DFT results

NbVInC (space group P-3m1) by DFT (r2SCAN) → resistivity at 300 K 55 μΩ cm
tetragonal HgBaAsH (space group P4/nmm) by DFT (r2SCAN) → lowest optical phonon at the zone centre (negative if imaginary) -27.99 cm⁻¹
orthorhombic chlorine trifluoride (ClF3) (space group Cmc2_1) by rVV10 → lowest optical phonon at the zone centre (negative if imaginary) 60.65 cm⁻¹
trigonal V2TaSiC4 (space group P3m1), biaxially strained by -1% in the (10-10) plane by PET-OMat-S (machine-learned potential) → lowest optical phonon at the zone centre (negative if imaginary) 61.96 cm⁻¹
cubic ordered LiCl0.75Br0.25 (space group Pm-3m) by WC → volume 17 Å³ per atom
rhombohedral Al2In3P2As3 (space group R3m) by DFT (r2SCAN) → volume 25 Å³ per atom
hexagonal elemental rhodium (Rh) (space group P6_3/mmc) by DFT (r2SCAN) → resistivity at 300 K 8 μΩ cm [experiment: Rh (Fm-3m): resistivity 4.5 μΩ cm (273 to 373 K)]
Cu8Ga (space group I4/mmm) by DFT (PBEsol) (remark: without LO-TO splitting) → top optical phonon 226 cm⁻¹
orthorhombic Pd5Mo (space group Cmmm) by MACE-MPA-0 (machine-learned potential) → lowest optical phonon at the zone centre (negative if imaginary) 102.5 cm⁻¹
cubic ordered Mg0.25Zn0.75S (space group P-43m) by hybrid DFT (HSE06) → computed band gap 3.6 eV [experiment: Mg0.25Zn0.75S (alloy, P63mc): band gap 3.95 eV (film, 300 K, optical transmission)]
orthorhombic Mg2PN3 (space group Cmc2_1), +2% biaxial (100) strain at constant perpendicular cell length by DFT (LDA) → computed smallest direct gap 4.237 eV
rutile tin(IV) oxide (space group P4_2/mnm) by r2SCAN+D3(BJ) → computed smallest direct gap 1.768 eV [experiment: band gap 3.6 eV (300 K, optical)]
tetragonal NiZnHf (space group I4mm) by DFT (r2SCAN) → energy of formation -0.3 eV per atom
hexagonal In3Au3Pd2 (space group P-62m) by SCAN (remark: doubtful: it includes the strain energy of another functional's geometry) → energy of formation -0.4 eV per atom
SnPb3S3Se (space group Pmmm) by DFT (PBEsol) → bulk modulus 59 GPa
tetragonal Cu7Ag (space group P4/mmm) by SevenNet-0 (machine-learned potential) → energy of formation 0.0 eV per atom
trigonal PtHf2S4Se2 (space group P3m1) by DFT (LDA) → energy of formation -1.2 eV per atom
YScCuNi (space group F-43m) by DFT (PBEsol) → elastic Debye temperature 288.6 K
orthorhombic CuMo2Nb (space group Ama2) by PET-OMAD-S (machine-learned potential) → shear modulus (Hill average) 73.38 GPa, Young's modulus (Hill average) 196.1 GPa, Poisson's ratio (Hill average) 0.336, longitudinal speed of sound in a polycrystal 5.540 km/s, transverse speed of sound in a polycrystal 2.751 km/s, elastic Debye temperature 373.4 K
orthorhombic AgLuFr2I3Br3 (space group Fmm2) by OFR2 (remark: doubtful: the cell and its end members may not have kept one structure) → energy of mixing from Fr2LuAgBr6 and Fr2LuAgI6 in the Fm-3m structure 7.394 meV/atom
LaOs2Al2B (space group P4/mmm) by HISS → computed band gap 0.0 eV
cubic ZnNiCoZr (space group F-43m), ε = +1% along [111], all other strain components zero by PET-OMat-S (machine-learned potential) → energy relative to the unstrained cell 0.997 meV/atom, uniaxial stress, positive in tension 2.218 GPa
orthorhombic Ta5Zr (space group Cmmm) by SevenNet-0 (machine-learned potential) → energy of formation 0.1 eV per atom
cubic InPtHfLi (space group F-43m) by DFT (LDA) → mean electron mass 1.46 electron masses